Crystal, Space group, Case, Theory, Remark, Result, observed
rock-salt sodium iodide, -, -, PBE+D3, -, elastic tensor component C33 42.0 GPa; elastic tensor component C44 7.5 GPa; elastic tensor component C66 7.5 GPa, C44 7.33 GPa (300 K)
rutile manganese difluoride, P4₂/mnm, -, MS2, -, a-axis lattice constant 4.881 angstrom; c 3.312 angstrom, "a = 4.873, c = 3.31 Å (rutile)"
α-SnS, Pnma, -, B3LYP, -, calculated energy gap 2.55 eV, band gap 1.1 eV
trigonal lithium hexafluorozirconate, -, -, RPBE, -, top Γ-point phonon frequency ν_max with the long-range dipole-dipole (LO-TO) correction 576 cm⁻¹, -
InGaO₃ II, -, using the r²SCAN-relaxed structure, DD-RSH-CAM with spin-orbit coupling, -, calculated E_g (direct) 4.70 eV, "InGaO3 (β-Ga2O3 type, C2/m): band gap 3.3 eV (approximate)"
chalcopyrite lithium indium telluride, -, geometry from r2SCAN plus rVV10 nonlocal correlation, HLE17, -, calculated E_g (direct) 1.88 eV, "band gap 1.5 eV (tetragonal, direct)"
HoAu₂, I4/mmm, -, optB88-vdW, -, cell volume per atom 20.8 Å3/atom, volume 20.15 Å³/atom (diffraction)
thortveitite-type manganous pyrophosphate, C2/m, -, r²SCAN+rVV10, -, m_spin(Mn) 4.20 μ_B, -
rhombohedral bismuth iodide, -, geometry from r2SCAN plus rVV10 nonlocal correlation, CAM-B3LYP, -, calculated E_g (direct) 5.50 eV, "smallest direct gap 1.96 eV (single crystal, spectroscopic ellipsometry)"
kagome Fe₃Sn₂, R3̄m, -, "HSE06, corrected for spin-orbit coupling", -, formation energy from the elements 0.00 eV atom⁻¹, -
CrB-type ZrNi, -, -, DFT (r2SCAN), -, cell volume per atom 16.6 Å3/atom, volume 16.65 Å³/atom (diffraction)
sphene (calcium titanium silicate), C2/c, -, RPBE, -, formation energy from the elements -2.87 eV atom⁻¹, "CaTiSiO5 (titanite, P21/c): formation enthalpy -2596.7 kJ/mol (298.15 K)"
szomolnokite (FeSO₄·H₂O), C2/c, -, DFT (r2SCAN), -, shear modulus of a randomly oriented polycrystal 24.9 GPa; aggregate Young's modulus 64.5 GPa; isotropic Poisson's ratio 0.292; elastic tensor component C11 125 GPa; elastic tensor component C12 59.7 GPa; elastic tensor component C13 34.7 GPa, -
Na₃VB₆O₁₃, P2₁2₁2₁, -, revPBE, it relaxed far from the starting structure, cell volume per atom 11.8 Å3/atom, "volume 10.77 Å³/atom (273 K, diffraction)"
Sc3CrO6, R-3, -, hybrid DFT (HSE06), -, calculated energy gap 5.02 eV, -
Li₂SO₄·H₂O, P2₁, -, DFT (PBEsol), -, formation energy from the elements -1.72 eV atom⁻¹, "formation enthalpy -411.57 kcal/mol for Li2SO4(H2O), or -1.7847 eV/atom (298 K)"
haydeeite (Cu₃Mg(OH)₆Cl₂), -, -, HSE06+D3, -, Θ_D 450 K, -
cotunnite-type PbBr2, Pnma, on the r2SCAN+rVV10 structure, G0W0 from HSE06, -, calculated E_g (direct) 5.01 eV, "band gap 4.1 eV (8 K, two-photon excitation spectroscopy)"
sulvanite Cu₃VS₄, -, using the r²SCAN-relaxed structure, r²SCANh, -, calculated E_g (direct) 2.20 eV, -
chalcopyrite silver aluminum disulfide, -, -, LAK, -, cell volume per atom 22.1 Å3/atom, volume 20.80 Å³/atom (diffraction)
cuprostibite (dicopper antimonide), -, -, RPBE, -, cell volume per atom 17.2 Å3/atom, volume 16.28 Å³/atom (diffraction)
ScF3, Pm-3m, -, PBE+D3, -, static dielectric constant κ 8.6, -
YB6, Pm-3m, -, HSE06+D3, -, cell volume per atom 9.5 Å3/atom, -
boron carbide, Cm, -, r²SCAN+D3, -, shear modulus of a randomly oriented polycrystal 214 GPa; aggregate Young's modulus 499 GPa; isotropic Poisson's ratio 0.165, "B4C (R-3m): shear modulus 185 GPa (ceramic, density 2.50 g/cm3, ultrasonic velocity), Young's modulus 450 GPa (technical ceramic), Poisson's ratio 0.21 (reinforcement particles)"